First-principles data

HSE06 run on SnHgS2 (R-3m) finished: calculated lowest direct band-gap energy E_dir = 1.118 eV
HSE12s run on ZrSn2SSe5 (Cm), free-standing 2D crystal, 1-layer-thick film finished: calculated lowest direct band-gap energy E_dir = 1.571 eV
PBEsol+D3(BJ) run on InSbSe3 (Pnma) finished: calculated lowest direct band-gap energy E_dir = 1.092 eV; vs lab value: band gap = 0.92 eV (optical measurement)
HISS run on MgZn2S2Te (Imm2), (100) surface, t_film = 6.0 Å finished: calculated lowest direct band-gap energy E_dir = 2.902 eV
HSE06 run on Fr5HF4 (I4/m), (001) surface, t_film = 6.1 Å finished: calculated lowest direct band-gap energy E_dir = 3.224 eV
GW (G₀W₀@r2SCAN) run on BiAlO3 (Pcca) finished: calculated lowest direct band-gap energy E_dir = 3.738 eV
HSE06 run on PbSe2 (Pa-3), (110) surface, t_film = 5.1 Å finished: calculated lowest direct band-gap energy E_dir = 1.818 eV
HSE06 run on MgAgInSe3 (Cm), (010) surface, 6.4 Å film finished: calculated lowest direct band-gap energy E_dir = 2.274 eV
r2SCAN run on InGaS2Se (Cm), (010) surface, t_film = 7.6 Å finished: calculated lowest direct band-gap energy E_dir = 2.372 eV
HSE06 run on InGa2As2Sb (Imm2), (100) surface, t_film = 8.4 Å finished: calculated lowest direct band-gap energy E_dir = 1.616 eV
HSE06 run on CdS (R3m), (11-20) surface, t_film = 4.1 Å finished: calculated lowest direct band-gap energy E_dir = 3.276 eV; vs lab value: bulk CdS (P63mc): band gap = 2.4 eV (295 K)
r2SCAN run on Hg2As3Br (C2/c) finished: calculated lowest direct band-gap energy E_dir = 1.421 eV
MS1 run on MgSnN2 (I-42d), (110) surface, t_film = 5.1 Å finished: calculated lowest direct band-gap energy E_dir = 0.911 eV; vs lab value: bulk MgSnN2 (alloy, Fm-3m): band gap = 2.3 eV
HSEsol run on In2GaAs2Sb (I-4m2), (100) surface, t_film = 10.7 Å finished: calculated lowest direct band-gap energy E_dir = 0.929 eV
r2SCAN run on ordered Rb0.2Na0.8I (C2/m), (110) surface, t_film = 8.8 Å finished: calculated lowest direct band-gap energy E_dir = 4.110 eV
PBEsol run on InGa4AlSb6 (Cm) finished: calculated lowest direct band-gap energy E_dir = 0.169 eV
HSEsol+SOC run on Ga2BAs2Sb (Imm2), (100) surface, t_film = 3.9 Å finished: calculated lowest direct band-gap energy E_dir = 2.177 eV
rev-vdW-DF2 run on SrCu2Se2 (P-3m1), (11-20) surface, t_film = 10.3 Å finished: calculated lowest direct band-gap energy E_dir = 0.560 eV
r2SCAN run on NaSe (P6_3/mmc), (11-20) surface, t_film = 11.6 Å finished: calculated lowest direct band-gap energy E_dir = 0.955 eV
N12 run on Ag2SiSe3 (P21/c), (010) surface, 3.4 Å film finished: calculated lowest direct band-gap energy E_dir = 1.839 eV
HSE06 run on BaHOCl (Pnma), (010) surface, t_film = 9.5 Å finished: calculated lowest direct band-gap energy E_dir = 5.778 eV
HISS run on SrCuAs, (11-20)-oriented slab, around 8 Å in thickness, indices relative to the ordered structure's axes, outermost As exchanged for P finished: calculated lowest direct band-gap energy E_dir = 1.161 eV
HSE06 run on CaCO3-IIIb (P-1), (001) surface, 12.4 Å film finished: calculated lowest direct band-gap energy E_dir = 6.118 eV
HSE06 run on Ga6P2As3Sb (Cm), (010) surface, 17.9 Å film finished: calculated lowest direct band-gap energy E_dir = 1.577 eV